{"formula": "InAlGa2O6", "sg": "R3", "xc": "SevenNet-l3i5 (machine-learned potential)", "ΔHf [eV per atom]": -2.02}
{"formula": "Ni6AuCu2Sn3", "sg": "P-3m1", "xc": "MACE-MPA-0 (machine-learned potential)", "ΔHf [eV per atom]": -0.13}
{"formula": "Cu2In2HfSnO8", "sg": "Imm2", "xc": "rSCAN", "remark": "doubtful: it includes the strain energy of another functional's geometry", "ΔHf [eV per atom]": -1.77}
{"formula": "Mo3ReS5TeSe2", "sg": "Pm", "xc": "PET-MAD-S 1.6 (machine-learned potential)", "remark": "doubtful: it includes the strain energy of another functional's geometry", "ΔHf [eV per atom]": -0.67}
{"formula": "NiRu2Al3", "sg": "P-3m1", "xc": "DFT (PBE)", "ΔHf [eV per atom]": -0.71}
{"formula": "Ga8Al2As3PSb6", "sg": "P1", "xc": "PET-MAD-S 1.6+D3(BJ) (machine-learned potential)", "ΔHf [eV per atom]": -0.30}
{"formula": "ordered CaSn0.5Ge0.5", "sg": "Amm2", "xc": "SevenNet-0 (machine-learned potential)", "ΔHf [eV per atom]": -0.66}
{"formula": "MgZn5S2Se3Te", "sg": "Pm", "xc": "MACE-MPA-0 (machine-learned potential)", "ΔHf [eV per atom]": -0.76}
{"formula": "TaNb3As2P2", "sg": "Cm", "xc": "DFT (PBEsol)", "ΔHf [eV per atom]": -0.89}
{"formula": "PtFeCo6", "sg": "Fm-3m", "xc": "DFT (PBEsol)", "ΔHf [eV per atom]": 0.00}
{"formula": "WGeSi", "sg": "Cm", "xc": "DFT (PBE)", "ΔHf [eV per atom]": -0.11}
{"formula": "InGaSb2", "sg": "P3m1", "xc": "PET-OMat-S (machine-learned potential)", "ΔHf [eV per atom]": -0.10}
{"formula": "Lu2SO2", "sg": "Ima2", "xc": "DFT (PBEsol)", "ΔHf [eV per atom]": -3.03}
{"formula": "hexagonal gallium nitride", "measured": "formation enthalpy -100 kJ/mol, or -0.54 eV/atom", "xc": "DFT (r2SCAN)", "remark": "doubtful: it includes the strain energy of another functional's geometry", "ΔHf [eV per atom]": -0.61}
{"formula": "AuCuSn8", "sg": "C222", "xc": "DFT (PBE)", "ΔHf [eV per atom]": -0.02}
{"formula": "MnP-type palladium monogermanide", "sg": "Pnma", "xc": "MS2", "remark": "doubtful: it includes the strain energy of another functional's geometry", "ΔHf [eV per atom]": -0.54}
{"formula": "ordered Rb0.5Na0.5O", "sg": "Pmmn", "xc": "DFT (PBEsol)", "ΔHf [eV per atom]": -1.04}
{"formula": "InGa2SbAs2", "sg": "P3m1", "xc": "DFT (LDA)", "ΔHf [eV per atom]": -0.18}
{"formula": "Ga2NAs", "sg": "P3m1", "xc": "PET-OMat-S (machine-learned potential)", "ΔHf [eV per atom]": -0.08}
{"formula": "niobium tetratelluride", "sg": "P4/mcc", "xc": "DFT (PBEsol)", "ΔHf [eV per atom]": -0.35}
{"formula": "Bi4Sb2Te9", "case": "two-dimensional structure", "xc": "PET-OMAD-S (machine-learned potential)", "ΔHf [eV per atom]": -0.17}
{"formula": "In6Ga2Te3Se5", "sg": "Pm", "xc": "PBE+D3(BJ)", "ΔHf [eV per atom]": -0.39}
{"formula": "In4AlGaAs3Sb3", "sg": "Cm", "xc": "PET-MAD-S 1.6 (machine-learned potential)", "ΔHf [eV per atom]": -0.29}
{"formula": "Ni3Al4", "sg": "C2/m", "xc": "vdW-DF-cx", "ΔHf [eV per atom]": -0.38}